CoP2 (space group P21/c), structure relaxed at the r²SCAN level by HSE06 => theoretical direct band gap 0.77 eV [lab value: band gap = 0.34 eV (powder, temperature dependence of resistivity)]
Ag2PdO2 (space group Immm), on the r2SCAN structure by GLLB-SC => theoretical direct band gap 1.29 eV
hcp Dy (space group P63/mmc) by revPBE+D3 => longitudinal acoustic velocity (vL) 2.92 km s⁻¹, transverse elastic wave velocity 1.73 km s⁻¹, T_Debye 183 K [lab value: longitudinal speed of sound = 2.96 km/s (298 K), transverse speed of sound = 1.733 km/s (293 K), Debye temperature = 183 K (0 K, from elastic constants)]
Ta2MgBa3O9 (space group P-3m1), structure relaxed at the r²SCAN level by B3LYP => theoretical band gap 5.25 eV
MnCu6La4S10 (space group P-1) by vdW-DF-cx => lattice parameter along the a axis 6.459 Å, unit-cell edge length b 7.267 Å, c-axis lattice parameter 8.751 Å, α 83.30 degrees, angle β between lattice vectors a and c 74.27 degrees, interaxial angle gamma 89.88 degrees
Co3CeB2 (space group P6/mmm) by B3LYP => ΔEf -0.22 eV/atom
cementite (Fe3C) (space group Pnma) by AM05 => Fe spin magnetic moment ms 1.70 μ_B
Ni2P (space group P-62m) by vdW-DF-cx => total magnetic moment per atom 0.00 μB per atom
CsScSe2O6 (space group Pnma) by HSE06 => lattice parameter along the a axis 17.929 Å, unit-cell edge length b 5.615 Å, c-axis lattice parameter 7.106 Å [lab value: a = 17.48, b = 5.604, c = 6.992 Å (298 K, diffraction, on the paper's own axes)]
CoS2 (space group Pa-3) by r²SCAN+D3 => c33 204 GPa, c44 80.9 GPa, c66 80.9 GPa
NbI5 (space group P-1) by HSE06+D3 => V/N 36.0 Å³/atom [lab value: volume = 37.95 Å³/atom (diffraction)]
OsO4 (space group C2/c) by r²SCAN0 => theoretical band gap 5.97 eV
Lu5In3 (space group P63/mcm) by BEEF-vdW => lattice parameter along the a axis 8.930 Å, c-axis lattice parameter 6.400 Å
NiBaF4 (space group Cmc21) by r²SCAN+D3 => ΔEf -3.25 eV/atom
Tb2Ba3P4S16 (space group Pbcn) by revPBE => V/N 27.4 Å³/atom [lab value: volume = 24.74 Å³/atom (293 K, diffraction)]
SrNa2GeS4 (space group R3c) by BEEF-vdW => theoretical band gap 2.60 eV [lab value: band gap = 3.8 eV (powder, optical absorption edge)]
tetragonal Mo5Si3 by vdW-DF2 => V/N 15.2 Å³/atom [lab value: volume = 14.17 Å³/atom (diffraction)]
layered perovskite TiSr2O4 by r²SCAN0 => lattice parameter along the a axis 3.865 Å, c-axis lattice parameter 12.523 Å [lab value: a = 3.884, c = 12.6 Å (K2MgF4 type)]
AuEuSb (space group P63/mmc) by r²SCANh => V/N 27.2 Å³/atom [lab value: volume = 26.70 Å³/atom (diffraction)]
Sr2V3O18Se5 (space group Pnma), DFT+U geometry obtained with the r2SCAN functional by HISS => theoretical band gap 5.22 eV
demicheleite-(Br) (BiSBr) (space group Pnma) by rev-vdW-DF2 => theoretical band gap 1.87 eV [lab value: band gap = 1.95 eV (experimental value quoted from Springer Materials)]
Ti4AlN3 MAX phase by r²SCANh => isotropic shear modulus 168 GPa, Young's modulus (isotropic average) 403 GPa, Poisson coefficient ν in the isotropic approximation 0.196, c11 451 GPa, c12 115 GPa, c13 113 GPa [lab value: shear modulus = 127 GPa, Young's modulus = 310 GPa, Poisson's ratio = 0.22]
Cs2W3O12Te (space group P63) by r²SCAN+D4 => c33 53.9 GPa, c44 21.6 GPa, c66 48.8 GPa
alpha-MnSO4 by vdW-DF2 => V/N 12.8 Å³/atom [lab value: volume = 12.09 Å³/atom (diffraction)]
rutile GeO2 by revPBE+D3 => V/N 9.6 Å³/atom [lab value: volume = 9.20 Å³/atom (diffraction)]
perovskite KMgF3 (space group Pm-3m) by HSE06+D3 => V/N 12.4 Å³/atom [lab value: volume = 12.70 Å³/atom (diffraction)]
laurite (RuS2) by vdW-DF-cx => ΔEf -0.69 eV/atom [lab value: formation enthalpy = -48.1 kcal/mol (298 K)]
C15 ZrV2 (space group Fd-3m) by LDA => total magnetic moment per atom 0.00 μB per atom
distorted inverse spinel VCuLiO4 by PBE => lattice parameter along the a axis 5.662 Å, unit-cell edge length b 5.762 Å, c-axis lattice parameter 9.212 Å [lab value: a = 5.662, b = 5.809, c = 8.758 Å (diffraction, on the paper's own axes)]
γ-AlTi by revPBE+D3 => bulk elastic modulus 128 GPa [lab value: AlTi (γ, P4/mmm): bulk modulus = 110 GPa (298 K)]
CuP2 (space group P21/c) by r²SCAN+D3 => V/N 15.6 Å³/atom [lab value: volume = 16.14 Å³/atom (diffraction)]
hexagonal La2O2S by RPBE => V/N 20.5 Å³/atom [lab value: volume = 19.70 Å³/atom (diffraction)]